Computed values

BaSrHfSnO6 (space group P4/n) by LAK (remark: doubtful: it includes the strain energy of another functional's geometry) -> energy difference ΔE with respect to the I-4 ordered configuration -3.058 meV per atom
PdTe2 (space group P-3m1) by rev-vdW-DF2 -> density of states within about 0.2 eV of the Fermi energy 0.480 states/eV per atom, average Fermi velocity 6.875 10⁵ m/s, isotropically averaged Drude plasma energy 5.552 eV, ħω_p,ab 5.742 eV, bare c-axis plasma frequency ωp,c 5.151 eV, ρ0λ averaged over transport directions 13.15 10⁻¹⁶ Ω m² [experimental value: plasma energy 4.5 eV (roughly, in the basal plane, at a low temperature, from the optical conductivity's spectral weight, on a single crystal), plasma energy 4.5 eV (in the basal plane, 10 K, infrared reflectivity)]
pyrite iron disulphide (space group Pa-3) by PBEsol -> average volume per atom 12.6 Å^3/atom [experimental value: volume 13.24 Å³/atom (diffraction)]
nickel sulphate (NiSO4) (space group Cmcm) by PBE+U -> a 5.200 Å, unit-cell parameter b 7.956 Å, lattice parameter c 6.448 Å [experimental value: a = 5.155, b = 7.842, c = 6.338 Å (diffraction, on the paper's own axes)]
CoAlNi (space group P3m1) by vdW-DF-cx -> average volume per atom 11.6 Å^3/atom
NaAgAs (sodium silver arsenide) (space group P63/mmc) by PBE (remark: doubtful) -> density of states within about 0.2 eV of the Fermi energy 0.453 states/eV per atom
Pb3HfTi2O9 (lead hafnium titanium oxide) (space group P4mm) by PBE (remark: doubtful) -> lattice parameter c 13.99 Å
Co2OSeI2 (space group Pmm2) by LDA (remark: doubtful: it includes the strain energy of another functional's geometry) -> formation energy from the elements -0.50 eV/atom
In2GeSiO7 (space group Cm), (010)-plane biaxial strain: +1% by PBEsol -> maximum first-shell O–neighbour separation r_max 1.762 Å, strain along the (010) plane normal -1.158 %
GST-225 (Ge2Sb2Te5) (space group Cm) by PBE -> average nearest-neighbor distance at the 6-coordinate Sb site 3.096 Å
LiH (space group Fm-3m), -1.2% biaxial strain in the (111) plane by PBEsol -> average volume per atom 7.7 Å^3/atom [experimental value: unstrained LiH (Fm-3m): volume 8.16 Å³/atom (diffraction)]
intermetallic W7Mo (space group C2/m), +0.8% uniaxial deformation along [010] by GFN1-xTB (tight binding) -> average volume per atom 17.3 Å^3/atom
InGaO3 (indium gallium oxide) (space group Cm), -0.8% uniaxial deformation along [001] by r2SCAN -> hole effective mass (harmonic mean over directions) 1.853 m0, E(ε) − E(0) 0.370 meV per atom, uniaxial stress (tension positive) -1.207 GPa
InAlSn4P2 (space group P-6m2) by vdW-DF2 (remark: doubtful: it includes the strain energy of another functional's geometry) -> formation energy from the elements 0.31 eV/atom
In4Al2As3Sb3 (space group Cm) by r2SCAN -> average volume per atom 29.6 Å^3/atom
Nb8V2Ge7 (niobium vanadium germanide) (space group P-31m) by PBE -> theoretical band gap on the k-point mesh, which may exceed the true gap (0 if below 0.1 eV) 0.00 eV